Simulation summary

We ran SevenNet-0 (machine-learned potential) on Mo$_{3}$CrN$_{4}$ (space group P2/m) (remark: without LO-TO splitting) and found that its highest Γ-point phonon frequency is 615 cm-1.
When AgInAsCl (space group I2$_{1}$2$_{1}$2$_{1}$) is calculated with HSE06@PBE, the calculated smallest direct gap is 1.149 eV.
We ran GGA-PBEsol on ZrAg$_{3}$B$_{2}$ (space group P6/mmm) and found that its density of electronic states g(E) within roughly 0.2 eV on either side of the Fermi level is 0.364 states/eV per atom.
When A15 V3Si (space group Pm-3n) is calculated with PW91 (remark: doubtful: the average over energy may be far from the value at the Fermi level itself, and can even change the other way), the density of electronic states g(E) within roughly 0.2 eV on either side of the Fermi level is 1.522 states/eV per atom.
We ran PBE+D3(BJ) on tetragonal bismuth oxybromide (space group P4/nmm) and found that its lowest optical phonon frequency at Γ (imaginary shown as negative) is 64.24 cm-1, its mean high-frequency relative permittivity is 6.726, its static refractive index n(0) averaged over directions is 2.594 and its birefringence (n$_{e}$ − n$_{o}$) is -0.382. In experiments on BiOBr (layered BiOBr, P4/nmm), the refractive index is 2.2 (nanostructure, at 1550 nm, in the basal plane, spectral ellipsometry).
When zinc metasilicate (space group Cm) is calculated with GW (G0W0 from PBE), the calculated energy band gap is 3.08 eV.
We ran GGA-PBE on K$_{2}$LaScTe$_{4}$ (space group C2/m) and found that its formation energy per atom is -1.38 eV/atom.
When LiNbO2 (space group P63/mmc) is calculated with GW (G0W0 from PBE), the calculated energy band gap is 2.43 eV.
We ran optB88-vdW on Re$_{2}$WMoTe$_{8}$ (space group Pm) and found that its density of electronic states g(E) within roughly 0.4 eV on either side of the Fermi level is 0.487 states/eV per atom.
When LiDy$_{4}$ReCd$_{2}$ (space group R$\bar{3}$m) is calculated with SevenNet-l3i5 (machine-learned potential), the second-order elastic constant C$_{44}$ is 10.59 GPa.
When Mg5Hg (space group P2/m) (on the lattice of Mg5Zn) is calculated with GGA-PBEsol, the average nearest-neighbor distance is 2.971 Å and the average Hg-site bond length (12 nearest neighbors) is 3.075 Å.
We ran LDA on RuCoNi$_{2}$Si$_{8}$ (space group P4mm) and found that its density of electronic states g(E) within roughly 0.4 eV on either side of the Fermi level is 0.300 states/eV per atom.
We ran rVV10 on Au$_{2}$Bi$_{2}$PNCl$_{2}$ (space group R3m) (P = 3 GPa) and found that its ΔV/V$_{0}$ is -6.154 %.
When WOSe (space group P$\bar{6}$m2) is calculated with LDA, the calculated energy band gap is 0.00 eV.
When Ga$_{3}$AlN$_{4}$ (space group Cm) (+3% (001) biaxial strain, out-of-plane dimension fixed) is calculated with PBE0@PBE, the calculated smallest direct gap is 3.405 eV. As measured, Ga3AlN4 (alloy, P63mc) has a band gap of 3.95 eV (film, 106 nm, 300 K, spectroscopic ellipsometry).
When Ta$_{2}$PVO$_{10}$ (space group Pm) is calculated with LDA (remark: doubtful: the gap is so narrow that the bands may be crossed or inverted), the calculated energy band gap is 0.07 eV.